{"compound": "hcp titanium", "method": "PET-MAD-S 1.6 (machine-learned potential)", "volume [Å^3/atom]": 17.4, "experiment": "volume 17.66 Å³/atom (diffraction)"}
{"compound": "CSi₃", "space_group": "R3m, no. 160", "method": "MACE-MPA-0 (machine-learned potential)", "volume [Å^3/atom]": 14.7}
{"compound": "Ge₂SbInTe₅", "space_group": "P3m1, no. 156", "system": "biaxial ε∥ = +1.2%, (0001) plane", "method": "rVV10", "volume [Å^3/atom]": 31.5}
{"compound": "Ag (silver)", "space_group": "Im3̄m, no. 229", "method": "GFN1-xTB (tight binding)", "volume [Å^3/atom]": 19.1, "experiment": "Ag (Fm-3m): volume 17.06 Å³/atom (diffraction)"}
{"compound": "Pb2HfTiO6", "space_group": "P4/mmm", "system": "at 5 GPa", "method": "DFT (LDA)", "volume [Å^3/atom]": 12.4}
{"compound": "paraelectric lithium niobate", "system": "biaxial ε∥ = -1%, (0001) plane", "method": "DFT-PBE", "volume [Å^3/atom]": 10.7, "experiment": "unstrained LiNbO3 (R-3c): volume 10.29 Å³/atom (diffraction)"}
{"compound": "WTiO₄", "space_group": "Pmmm, no. 47", "system": "biaxial ε∥ = +3%, (100) plane", "method": "DFT-r2SCAN", "volume [Å^3/atom]": 11.3}
{"compound": "In₆Te₂Se₃S", "space_group": "Cm, no. 8", "method": "r2SCAN+D3(BJ)", "volume [Å^3/atom]": 31.6}
{"compound": "cubic perovskite yttrium orthoaluminate", "method": "DFT-PBEsol", "volume [Å^3/atom]": 10.0, "experiment": "YAlO3 (P63/mmc): volume 12.34 Å³/atom (diffraction)"}
{"compound": "HfZrCl₈", "space_group": "P2, no. 3", "method": "PET-MAD-S 1.6+D3(BJ) (machine-learned potential)", "volume [Å^3/atom]": 27.3}
{"compound": "NiCdGa₄Bi₄", "space_group": "C222, no. 21", "system": "at a pressure of 3 GPa", "method": "PET-OMat-S (machine-learned potential)", "volume [Å^3/atom]": 24.1}
{"compound": "gamma titanium aluminide", "system": "-1% uniaxial deformation along [100]", "method": "DFT-PBE", "volume [Å^3/atom]": 16.2}
{"compound": "LiAg₇O₄", "space_group": "C2/m, no. 12", "system": "biaxial ε∥ = +3%, (100) plane", "method": "SevenNet-l3i5+D3(BJ) (machine-learned potential)", "remark": "doubtful: it relaxed to a cell whose proportions differ from the given one's by over 8%", "volume [Å^3/atom]": 17.3}
{"compound": "Zn2SSe", "space_group": "P3m1", "system": "at 1 GPa", "method": "DFT (LDA)", "volume [Å^3/atom]": 19.8}
{"compound": "SrHfO₂", "space_group": "R3m, no. 160", "method": "DFT-PBEsol", "volume [Å^3/atom]": 18.2}
{"compound": "ZrMoTe4", "space_group": "P-6m2", "method": "r2SCAN+rVV10", "volume [Å^3/atom]": 28.4}
{"compound": "ScCu₃In₂O₆", "space_group": "C2/m, no. 12", "system": "-1.5% uniaxial deformation along [100]", "method": "MACE-MPA-0 (machine-learned potential)", "volume [Å^3/atom]": 13.9}
{"compound": "Ga4TeSeS2", "space_group": "P3m1", "method": "DFT (LDA)", "volume [Å^3/atom]": 23.4}
{"compound": "SnSi₇", "space_group": "P2₁/m, no. 11", "system": "-0.8% uniaxial deformation along [001]", "method": "GFN1-xTB (tight binding)", "volume [Å^3/atom]": 22.8}
{"compound": "Pd₂GeSi", "space_group": "P2₁/m, no. 11", "system": "biaxial ε∥ = -1.2%, (001) plane", "method": "PET-OMat-S (machine-learned potential)", "volume [Å^3/atom]": 15.7}
{"compound": "Y₂Sc₄AlN₇", "space_group": "I4mm, no. 107", "method": "PET-OMAD-S+D3(BJ) (machine-learned potential)", "volume [Å^3/atom]": 11.6}
{"compound": "GaCdInO₄", "space_group": "R3m, no. 160", "system": "at a pressure of 7.5 GPa", "method": "r2SCAN+rVV10", "volume [Å^3/atom]": 12.1}
{"compound": "ZrWS₄", "space_group": "P2/m, no. 10", "method": "rev-vdW-DF2", "volume [Å^3/atom]": 19.5}
{"compound": "BaSrBi6", "space_group": "P4/mmm", "system": "-3% uniaxial strain along [100]", "method": "DFT-PBE", "volume [Å^3/atom]": 34.3}